First-principles data

compound	space group	system	theory	result	lab value
La2O7W	P2_12_12_1	-	r2SCAN+rVV10	volume 12.9 Å³ per atom	-
Sr2Y2O5	C2/m	-	DFT (r2SCAN)	volume 16.8 Å³ per atom	-
K3Na2P3Si	Cmce	-	LAK	energy of formation -0.57 eV per atom	-
CuFeO2	Pna2_1	-	r2SCAN+U	volume 11.9 Å³ per atom	CuFeO2 (R-3m): volume = 11.41 Å³/atom (diffraction)
BiGaO3	Pm	-	DFT (r2SCAN)	density 8.33 g/cm³; cohesive energy 4.40 eV/atom	-
CuFeO5Sc2	Pna2_1	-	r2SCAN+U	volume 11.5 Å³ per atom	-
Pt8ReO4(PO4)(SO4)6	P-4	(100) surface	DFT (r2SCAN)	surface energy 0.44 J/m²	-
ZrTiGe2N5	Cmcm	-	DFT (r2SCAN)	energy of formation -0.67 eV per atom	-
BeH7KOs	P2_1	-	DFT (r2SCAN)	theoretical band gap 4.55 eV	-
LaO3Sr2	P-6m2	-	DFT (r2SCAN)	density 5.78 g/cm³; energy above competing phases 108 meV/atom; cohesive energy 5.59 eV/atom	-
Al2SnO4	P21/c	no spin	r2SCAN+rVV10	volume 11.2 Å³ per atom	-
Sr2ZnGeS5	Pbca	-	DFT (r2SCAN)	volume 23.6 Å³ per atom	-